Computed values

Q: What does PBE give for a (100) slab of Na3VO4 (sodium orthovanadate) [I-42m] (5.0 Å thin film)?
A: The theoretical band gap is 2.61 eV.

Q: What does r²SCAN give for a Sn(Sb) center in SrCuSb [P63/mmc] (site fraction 1/8) (remark: doubtful)?
A: The substitution energy is 1.01 eV.

Task: estimate the rev-vdW-DF2 result for a neutral H interstitial in NbWTe4 [P-6m2] (24-atom cell).
Answer: density of states within about 0.4 eV of the Fermi level 0.340 states/eV per atom

Q: What does PBE+D3 give for a V(Cd)[0] center (site 1 of 2) in MgCdZnO3 [Cm] (36-atom host supercell, chemical potentials taken from the elemental phases) (remark: doubtful: it includes the strain energy of another functional's geometry)?
A: The formation energy is 5.14 eV.

Task: estimate the PBEsol result for YScAl2N4 [Cmmm].
Answer: mean distance from Al to its 6 nearest neighbours 2.217 Å

Task: estimate the r²SCAN result for Pb2ZrTaO6 [P4/mmm].
Answer: lattice constant a 5.821 Å and lattice constant c 4.108 Å

Q: What does PBEsol give for Ge substituting for Ga in zinc-blende GaSb [F-43m] (6.25% Ge)?
A: The lattice constant a is 6.134 Å, the mean distance from the doped site to its 4 nearest neighbours is 2.700 Å and the change in volume per atom is 1.010 %.

Task: estimate the PBEsol result for the (0001) surface of α-Al2O3 [R-3c] (4.4 Å film).
Answer: theoretical smallest direct gap 3.510 eV
When bulk Al2O3 (α, R-3c) is measured, the band gap is 8.8 eV (300 K).

Q: What does PBE+D3(BJ) give for a nanosheet of Sb3GaSe4Te2 (remark: doubtful)?
A: The electron affinity is 4.63 eV.

Q: What does LDA give for a sheet of tetragonal BiOCl [P4/nmm] (2 layers)?
A: The electron affinity is 5.16 eV.

Task: estimate the PBEsol result for ScInAlN3 [Imm2].
Answer: lattice constant a 3.102 Å, lattice constant b 4.478 Å, lattice constant c 9.312 Å, density 5.875 g/cm³, mean distance to the nearest neighbour 2.125 Å and mean distance from In to its 6 nearest neighbours 2.271 Å

Task: estimate the RPBE+D3 result for cubic strontium stannate [Pm-3m].
Answer: volume 14.1 Å³ per atom
When SrSnO3 (Pnma) is measured, the volume is 13.07 Å³/atom (diffraction).

Q: What does PBE give for a neutral Mg interstitial in Mg2TeS [P-4m2] (32-atom cell, from the pure elements)?
A: The formation energy is 1.95 eV.

Q: What does LDA give for the GaAlPSb(11-20) surface [R3m] (4.2 Å thin film) (remark: doubtful: it includes the strain energy of another functional's geometry)?
A: The surface energy is 0.61 J/m².

Task: estimate the LDA result for a N(S) center (site 3 of 8) in ZrSnS4 [P3m1] (site fraction 1/24).
Answer: theoretical gap between filled and empty levels 0.147 eV

Q: What does PBEsol give for InGaAl2Sb4 [I-42m]?
A: The Vickers hardness (empirical estimate) is 4.086 GPa, the longitudinal speed of sound in a polycrystal is 4.180 km/s, the transverse speed of sound in a polycrystal is 2.334 km/s and the elastic Debye temperature is 248.1 K.

Q: What does PET-OMAD-S (machine-learned potential) give for the TiPdSi2(100) surface [Pmn21] (3.9 Å thin film)?
A: The surface energy is 1.45 J/m².

Task: estimate the HSE03 result for Sn2SSe3 [P2/m].
Answer: theoretical band gap 1.00 eV

Task: estimate the RPBE result for GeSi5P4N4 [Pm].
Answer: density of states within about 0.4 eV of the Fermi level 0.076 states/eV per atom

Q: What does EAM (force field) give for Co3Cu2 [Immm]?
A: The volume is 11.4 Å³ per atom.

Q: What does PBEsol give for the (11-20) surface of C2Si [P3m1] (7.3 Å film)?
A: The work function is 4.88 eV.

Task: estimate the PBEsol result for the (11-20) surface of alpha-LiGaO2 [R-3m] (7.3 Å film).
Answer: mean distance to the nearest neighbour 1.931 Å, distance between the film's outermost nuclei 5.818 Å and shortest distance between two atoms 1.831 Å

Task: estimate the PBE+D3(BJ) result for a Bi(S) center (next to 3 Mo) in NbMoS4 [P-6m2] (x_Bi = 6.25%).
Answer: lattice constant a 3.236 Å, lattice constant c 12.09 Å, mean distance from the doped site to its 3 nearest neighbours 2.937 Å and change in volume per atom 2.010 %

Q: What does MACE-MPA-0 (machine-learned potential) give for CdMg2ZnO4 [Pm]?
A: The volume is 13.3 Å³ per atom.